Computed values

Q: What does GGA-PBEsol give for orthorhombic Ga2NSb in Pmc2_1, orthorhombic (under uniaxial strain of -2.4% in the [100] direction) (remark: without LO-TO splitting)?
A: The highest phonon wavenumber at q = 0 (without LO–TO splitting) is 549 1/cm.

Task: estimate the vdW-DF-C09 result for orthorhombic AlTe in Fmm2, orthorhombic.
Answer: ΔEf -0.36 eV per atom

Task: estimate the r2SCAN+SOC result for V5Pd in Cmmm (at 4.5 GPa).
Answer: atomic volume 13.1 Å³ per atom

Task: estimate the SevenNet-l3i5 (machine-learned potential) result for hexagonal La2Ni2GaAs in P-6m2, hexagonal.
Answer: atomic volume 21.2 Å³ per atom

Task: estimate the rev-vdW-DF2 result for L12 TiIr3 (+2% (001) biaxial strain).
Answer: frequency of the lowest Γ-point optical mode (negative values denote imaginary frequencies) 117.9 1/cm

Task: estimate the DD-RSH-CAM result for zinc-blende BP.
Answer: computed band gap 1.95 eV
Experiment gives BP (F-43m) a band gap of 2.1 eV (zincblende, 300 K).

Task: estimate the GGA-PBEsol result for H4NF in P63mc.
Answer: atomic volume 9.9 Å³ per atom
Experimentally, it has a volume of 10.17 Å³/atom (diffraction).

Q: What does r²SCAN give for tetragonal K3H2F in I4/mmm, tetragonal?
A: The hole effective mass (harmonic mean over directions) is 1.501 mₑ.

Task: estimate the r2SCAN-L result for cubic ZnY3C in Pm-3m, cubic (remark: doubtful: the average over energy may be far from the value at the Fermi level itself, and can even change the other way).
Answer: N(E) within ~0.2 eV of EF 1.325 states/eV per atom

Q: What does GGA-PBEsol give for rhombohedral MgLa2SiO6 in R-3, rhombohedral?
A: The CBM effective mass is 1.01 mₑ.

Q: What does r2SCAN+SOC give for tetragonal LaTiN2 in P4/mmm, tetragonal?
A: The ΔEf is -1.50 eV per atom.

Task: estimate the HSE result for monoclinic BeCuGaTe3 in Cm, monoclinic.
Answer: computed smallest direct gap 1.530 eV